Calculated properties

Within r²SCAN, WS2: monolayer WS2 with 1 O and 2 H added, and 2 W removed, structure 5c424e is found to have an energy relative to the starting structure of 0.60 eV.
Within r²SCAN, PrRuSn [Pnma] is found to have a volume per atom of 22.9 Å³/atom.
MgInCl3 [Pnma, orthorhombic] was studied in r2SCAN+rVV10, where its E_form equals -1.71 eV per atom.
Within GGA-PBEsol, AlGaAs2 (1.1 µm, 1e15 cm⁻³ doping) is found to have an excess energy over the binary phases of 4.4 meV atom⁻¹.
Ac2Ru2Al [Cmce, orthorhombic] was studied in r²SCAN, where its magnetic moment per atom equals 0.00 μB/atom.
LiPt2 [P6_3/mmc, hexagonal] was studied in GGA-PBE, where its E_form equals -0.38 eV per atom.
Within r²SCAN, ScNiSi2 [Cmcm, orthorhombic] is found to have an E_form of -0.77 eV per atom.
Within GGA-PBE, CaPd2In (110) [Fm-3m, cubic] is found to have a surface energy γ of 0.67 J/m^2.
CdI2-type GeI2 [P-3m1] was studied in r2SCAN+D4, where its density ρ equals 4.99 g/cc and its signed distance to the hull of all other phases (positive above) equals -27 meV atom⁻¹.
Within r²SCAN, NpGe2Si [P4/mmm] is found to have a volume per atom of 18.3 Å³/atom.
Ca2SiO4 [Pna2_1, orthorhombic] was studied in r²SCAN, where its volume per atom equals 12.9 Å³/atom. As measured, Ca2SiO4 (P21/c) has a volume of 12.33 Å³/atom (diffraction).
Within r²SCAN, MnAl6 [Cmcm] (no spin) is found to have a theoretical band gap of 0.00 eV. Experiment gives MnAl6 (Cmcm) a band gap of 0 eV (metallic, no gap).
Within GGA-PBEsol, ZrRe53 [P-6m2, hexagonal] is found to have a magnetic moment per atom of 0.00 μB/atom.
Within r²SCAN, RbPaO3 [Pm-3m, cubic] is found to have an E_form of -3.36 eV per atom.
Mg3Ga2AlB6 [P3m1, trigonal] was studied in r²SCAN, where its density ρ equals 3.72 g/cc, its signed distance to the hull of all other phases (positive above) equals 51 meV atom⁻¹, its cohesive energy E_c equals 4.42 eV per atom and its DOS(E_F) equals 0.18 per eV per atom.
LiPt4Ga3 [P4/mmm, tetragonal] was studied in GGA-PBE, where its density ρ equals 14.10 g/cc, its cohesive energy E_c equals 4.59 eV per atom and its DOS(E_F) equals 0.24 per eV per atom.
Within GGA-PBEsol, the type-B CoSi2/Si interface at a doping concentration of 2.05 × 10²⁰ cm⁻³ is found to have an interface separation work (W_sep) of 3.16 J/m^2 and a depth at which the Fermi level lies in the slab's own bands of 0.00 eV.
Within HSE06 with PBE spin-orbit shift and PBE potential alignment, the Al2In2AsSb3/Ga3InSb4 heterostructure with a cation-first interface and −2.5% strain in Ga3InSb4 (remark: positive if it keeps its carrier in the second material) is found to have a ΔE_v of 0.340 eV and a CBM offset of 0.0387 eV.
TiCuGa2 [P4/mmm, tetragonal] was studied in GGA-PBE, where its density ρ equals 7.09 g/cc, its signed distance to the hull of all other phases (positive above) equals -36 meV atom⁻¹, its cohesive energy E_c equals 3.88 eV per atom and its DOS(E_F) equals 0.42 per eV per atom.
Within r²SCAN, Ca2Hf5Be12 (0001) [R-3m, rhombohedral] is found to have a surface energy γ of 0.45 J/m^2.
Dy6Cu16Al7 [Fm-3m, cubic] was studied in r²SCAN (remark: 4f moments left out), where its magnetic moment per atom equals 0.00 μB/atom.
SrCuC [C2/m, monoclinic] was studied in r²SCAN, where its density ρ equals 4.39 g/cc, its cohesive energy E_c equals 4.46 eV per atom and its DOS(E_F) equals 0.399 per eV per atom.
Within r²SCAN, TlGdO2 [R-3m, rhombohedral] is found to have an E_form of -2.47 eV per atom.
C15 Laves phase BaPt2 (111) (alternative termination) was studied in r²SCAN, where its surface energy γ equals 0.96 J/m^2.
PdCdSb (111) [F-43m, cubic] was studied in GGA-PBE, where its surface energy γ equals 0.62 J/m^2.
Within r2SCAN+D4, Cu2IBr [P4/nmm] is found to have a theoretical band gap of 1.39 eV.
Within RPBE, ScZrNi2Pb2 (001) [P-4m2, tetragonal] is found to have a RPBE-calculated carbon adsorption energy ΔE_C* of 2.64 eV.
Within r²SCAN, NaLiBa2H6 [Fm-3m, cubic] is found to have a density ρ of 3.71 g/cc, a signed distance to the hull of all other phases (positive above) of 13 meV atom⁻¹ and a cohesive energy E_c of 2.62 eV per atom.
Na3SbO4 [P2/c] was studied in r²SCAN, where its volume per atom equals 12.1 Å³/atom. Experiment gives it a volume of 12.21 Å³/atom (diffraction).
Within r2SCAN+rVV10, AuBO3 (11-22) [P6_3/mmc, hexagonal] is found to have a semilocal ionization energy of 6.99 eV and an electron affinity E_ea calculated with a semilocal XC functional of 6.19 eV.
Within r2SCAN+rVV10, CsPt2B2 [I4/mmm, tetragonal] is found to have an E_form of -0.08 eV per atom.
AgPb2Se6 [I4/mcm, tetragonal] was studied in r2SCAN+rVV10, where its volume per atom equals 25.0 Å³/atom.